When L21 ScCu2In is calculated with DFT-LDA, the C44 is 85.21 GPa, the Poisson's ratio (Hill) is 0.305, the polycrystalline longitudinal sound velocity is 5.009 km s⁻¹, the transverse sound velocity v_t of the polycrystalline aggregate is 2.651 km s⁻¹ and the Debye characteristic temperature from elastic data is 356.7 K.
We ran PET-OMat-S (machine-learned potential) on GaAlSb2 (No. 115) and found that its C44 is 37.54 GPa, its Poisson's ratio (Hill) is 0.245, its calculated Vickers hardness (empirical relation) is 4.462 GPa, its polycrystalline longitudinal sound velocity is 4.321 km s⁻¹, its transverse sound velocity v_t of the polycrystalline aggregate is 2.511 km s⁻¹ and its Debye characteristic temperature from elastic data is 266.6 K. Measurements on Al0.5Ga0.5Sb (alloy, F-43m) find a Knoop hardness of 335 kgf/mm² (polycrystal).
When SrCAs2 (No. 166) is calculated with DFT (PBEsol), the C44 is -1.38 GPa.
When HfZrCAs (P4/mmm) is calculated with SevenNet-0 (machine-learned potential), the C44 is 60.57 GPa, the Poisson's ratio (Hill) is 0.260, the polycrystalline longitudinal sound velocity is 5.346 km s⁻¹, the transverse sound velocity v_t of the polycrystalline aggregate is 3.046 km s⁻¹ and the Debye characteristic temperature from elastic data is 396.8 K.
When NbIr3 (Pm-3m) is calculated with DFT (PBEsol), the C44 is 270.0 GPa, the Poisson's ratio (Hill) is 0.238, the polycrystalline longitudinal sound velocity is 5.825 km s⁻¹, the transverse sound velocity v_t of the polycrystalline aggregate is 3.417 km s⁻¹ and the Debye characteristic temperature from elastic data is 461.1 K.
When NaI (No. 225) (at 0.5 gigapascals) is calculated with DFT (PBEsol), the C44 is 7.02 GPa, the Poisson's ratio (Hill) is 0.283, the polycrystalline longitudinal sound velocity is 2.925 km s⁻¹, the transverse sound velocity v_t of the polycrystalline aggregate is 1.609 km s⁻¹ and the Debye characteristic temperature from elastic data is 168.6 K. In the lab, NaI (Fm-3m) at ambient pressure shows a Poisson's ratio of 0.28. In the lab, NaI (NaCl structure, Fm-3m) at ambient pressure shows a C44 of 7.4 GPa (single crystal, 298 K, adiabatic, ultrasonic), a longitudinal speed of sound of 2.731 km/s (polycrystal, derived from elastic constants and density, VRH average) and a transverse speed of sound of 1.518 km/s (polycrystal, derived from elastic constants and density, VRH average). In the lab, NaI (cubic, Fm-3m) at ambient pressure shows a Debye temperature of 164 K (single crystal).
When Ga3As2Sb (No. 119) is calculated with DFT (PBEsol), the C44 is 46.08 GPa, the Poisson's ratio (Hill) is 0.249, the calculated Vickers hardness (empirical relation) is 5.578 GPa, the polycrystalline longitudinal sound velocity is 4.523 km s⁻¹, the transverse sound velocity v_t of the polycrystalline aggregate is 2.614 km s⁻¹ and the Debye characteristic temperature from elastic data is 297.0 K.
We ran Stillinger-Weber (force field) on Cd2HgS2Se (No. 119) and found that its C44 is 36.84 GPa, its Poisson's ratio (Hill) is 0.276, its polycrystalline longitudinal sound velocity is 4.117 km s⁻¹, its transverse sound velocity v_t of the polycrystalline aggregate is 2.289 km s⁻¹ and its Debye characteristic temperature from elastic data is 256.7 K.
We ran PET-OMAD-S (machine-learned potential) on delafossite CuGaO2 (No. 166) (at 20 gigapascals) and found that its C44 is 7.83 GPa and its Poisson's ratio (Hill) is 0.412.
We ran PET-OMAD-S (machine-learned potential) on ScAg4 (I4/m) and found that its C44 is 68.86 GPa, its Poisson's ratio (Hill) is 0.331, its polycrystalline longitudinal sound velocity is 4.219 km s⁻¹, its transverse sound velocity v_t of the polycrystalline aggregate is 2.123 km s⁻¹ and its Debye characteristic temperature from elastic data is 274.8 K.
We ran PET-OMat-S (machine-learned potential) on PbAg2S2 (No. 164) and found that its C44 is 19.90 GPa, its Poisson's ratio (Hill) is 0.354, its polycrystalline longitudinal sound velocity is 3.307 km s⁻¹, its transverse sound velocity v_t of the polycrystalline aggregate is 1.574 km s⁻¹ and its Debye characteristic temperature from elastic data is 186.2 K.
When TiRu (No. 221) (lattice fixed to that of HfRu) is calculated with DFT (PBEsol), the C44 is 51.81 GPa, the Drude plasma energy ħω_p averaged over directions is 3.945 eV, the (ρλ)_avg over directions is 19.69 10⁻¹⁶ Ω m², the Poisson's ratio (Hill) is 0.232, the polycrystalline longitudinal sound velocity is 5.230 km s⁻¹ and the transverse sound velocity v_t of the polycrystalline aggregate is 3.088 km s⁻¹.
We ran DFT-LDA on Li2PdSb (No. 216) and found that its C44 is 62.57 GPa and its Poisson's ratio (Hill) is 0.322.
When L10 NiCu (No. 123) is calculated with PET-OMAD-S (machine-learned potential), the C44 is 102.6 GPa, the Poisson's ratio (Hill) is 0.341, the polycrystalline longitudinal sound velocity is 5.445 km s⁻¹, the transverse sound velocity v_t of the polycrystalline aggregate is 2.672 km s⁻¹ and the Debye characteristic temperature from elastic data is 404.7 K.
We ran PET-OMAD-S (machine-learned potential) on HfMoSi (No. 156) and found that its C44 is 69.06 GPa, its Poisson's ratio (Hill) is 0.380, its polycrystalline longitudinal sound velocity is 4.532 km s⁻¹, its transverse sound velocity v_t of the polycrystalline aggregate is 1.991 km s⁻¹ and its Debye characteristic temperature from elastic data is 258.5 K.
We ran PET-OMAD-S (machine-learned potential) on AlBAs2 (No. 160) and found that its C44 is 45.23 GPa, its Poisson's ratio (Hill) is 0.257, its calculated Vickers hardness (empirical relation) is 7.472 GPa, its polycrystalline longitudinal sound velocity is 5.941 km s⁻¹, its transverse sound velocity v_t of the polycrystalline aggregate is 3.396 km s⁻¹ and its Debye characteristic temperature from elastic data is 427.5 K.
We ran PET-MAD-S 1.6 (machine-learned potential) on Hf2TiSi3 (P-3m1) and found that its C44 is 104.5 GPa, its Poisson's ratio (Hill) is 0.333, its polycrystalline longitudinal sound velocity is 4.991 km s⁻¹, its transverse sound velocity v_t of the polycrystalline aggregate is 2.496 km s⁻¹ and its Debye characteristic temperature from elastic data is 318.8 K.
When Ni2TlS2 (No. 139) is calculated with PET-OMAD-S (machine-learned potential), the C44 is 9.96 GPa, the Poisson's ratio (Hill) is 0.395, the polycrystalline longitudinal sound velocity is 3.131 km s⁻¹, the transverse sound velocity v_t of the polycrystalline aggregate is 1.306 km s⁻¹ and the Debye characteristic temperature from elastic data is 170.0 K. When it is measured, the Debye temperature is 197 K (ThCr2Si2-type tetragonal, single crystal, calorimetric, specific heat at 1 T).
We ran EAM (force field) on AgCuAl (No. 156) and found that its C44 is 32.81 GPa, its Poisson's ratio (Hill) is 0.360, its polycrystalline longitudinal sound velocity is 4.874 km s⁻¹, its transverse sound velocity v_t of the polycrystalline aggregate is 2.282 km s⁻¹ and its Debye characteristic temperature from elastic data is 307.6 K.
When GaAl2P3 (No. 119) is calculated with PET-OMAD-S (machine-learned potential), the C44 is 56.42 GPa, the Poisson's ratio (Hill) is 0.274, the calculated Vickers hardness (empirical relation) is 6.543 GPa, the polycrystalline longitudinal sound velocity is 6.872 km s⁻¹, the transverse sound velocity v_t of the polycrystalline aggregate is 3.835 km s⁻¹ and the Debye characteristic temperature from elastic data is 465.6 K.
We ran PET-OMAD-S (machine-learned potential) on InAl2N3 (P3m1) and found that its C44 is 69.93 GPa, its Poisson's ratio (Hill) is 0.289, its calculated Vickers hardness (empirical relation) is 12.55 GPa, its polycrystalline longitudinal sound velocity is 7.621 km s⁻¹, its transverse sound velocity v_t of the polycrystalline aggregate is 4.149 km s⁻¹ and its Debye characteristic temperature from elastic data is 600.5 K.
We ran DFT-LDA on B2 AgCd and found that its C44 is 62.81 GPa and its Poisson's ratio (Hill) is 0.410.
We ran SevenNet-l3i5 (machine-learned potential) on HfTaC2 (P-3m1) and found that its C44 is 103.5 GPa, its Poisson's ratio (Hill) is 0.273, its polycrystalline longitudinal sound velocity is 5.990 km s⁻¹, its transverse sound velocity v_t of the polycrystalline aggregate is 3.345 km s⁻¹ and its Debye characteristic temperature from elastic data is 477.2 K.
We ran DFT (PBEsol) on Au and found that its C44 is 37.00 GPa, its Poisson's ratio (Hill) is 0.433, its polycrystalline longitudinal sound velocity is 3.311 km s⁻¹, its transverse sound velocity v_t of the polycrystalline aggregate is 1.135 km s⁻¹ and its Debye characteristic temperature from elastic data is 149.6 K. Experimentally, it has a C44 of 42.2 GPa (fcc), a Poisson's ratio of 0.42 (fcc, as drawn), a longitudinal speed of sound of 3.24 km/s (polycrystal, 295 K), a transverse speed of sound of 1200 m/s (293 K, hard-drawn) and a Debye temperature of 165 K (low-temperature value).
When W2Al3 (I4/mmm) is calculated with PET-OMat-S (machine-learned potential), the C44 is 89.50 GPa and the Poisson's ratio (Hill) is 0.326.
We ran PET-OMAD-S (machine-learned potential) on SrGa4 (No. 69) and found that its C44 is 13.17 GPa, its Poisson's ratio (Hill) is 0.364, its polycrystalline longitudinal sound velocity is 3.495 km s⁻¹, its transverse sound velocity v_t of the polycrystalline aggregate is 1.614 km s⁻¹ and its Debye characteristic temperature from elastic data is 197.7 K.
We ran Stillinger-Weber (force field) on ZnHgSe2 (No. 156) and found that its C44 is 17.43 GPa, its Poisson's ratio (Hill) is 0.331, its polycrystalline longitudinal sound velocity is 3.574 km s⁻¹, its transverse sound velocity v_t of the polycrystalline aggregate is 1.798 km s⁻¹ and its Debye characteristic temperature from elastic data is 204.5 K.
When NiAs-type PtSn (No. 194) (at 6 gigapascals) is calculated with PET-OMAD-S (machine-learned potential), the C44 is 72.29 GPa, the Poisson's ratio (Hill) is 0.367, the polycrystalline longitudinal sound velocity is 4.152 km s⁻¹, the transverse sound velocity v_t of the polycrystalline aggregate is 1.900 km s⁻¹ and the Debye characteristic temperature from elastic data is 238.1 K.
When Ca2PbN2 (No. 139) is calculated with DFT (PBEsol), the C44 is 60.31 GPa, the Poisson's ratio (Hill) is 0.204, the polycrystalline longitudinal sound velocity is 5.170 km s⁻¹, the transverse sound velocity v_t of the polycrystalline aggregate is 3.152 km s⁻¹ and the Debye characteristic temperature from elastic data is 402.9 K.
We ran PET-OMAD-S (machine-learned potential) on KSnP (No. 186) and found that its C44 is 16.68 GPa, its Poisson's ratio (Hill) is 0.256, its polycrystalline longitudinal sound velocity is 3.821 km s⁻¹, its transverse sound velocity v_t of the polycrystalline aggregate is 2.187 km s⁻¹ and its Debye characteristic temperature from elastic data is 236.2 K.
When matlockite-type BaFI (No. 129) is calculated with PET-OMAD-S (machine-learned potential), the C44 is 17.99 GPa, the Poisson's ratio (Hill) is 0.310, the polycrystalline longitudinal sound velocity is 2.873 km s⁻¹, the transverse sound velocity v_t of the polycrystalline aggregate is 1.508 km s⁻¹ and the Debye characteristic temperature from elastic data is 165.4 K. Experimentally, it has a C44 of 19.2 GPa (sound velocities).
When W3Ni (No. 221) is calculated with DFT (PBEsol), the C44 is 163.6 GPa, the Drude plasma energy ħω_p averaged over directions is 6.999 eV, the (ρλ)_avg over directions is 6.318 10⁻¹⁶ Ω m², the Poisson's ratio (Hill) is 0.359, the polycrystalline longitudinal sound velocity is 4.866 km s⁻¹ and the transverse sound velocity v_t of the polycrystalline aggregate is 2.279 km s⁻¹.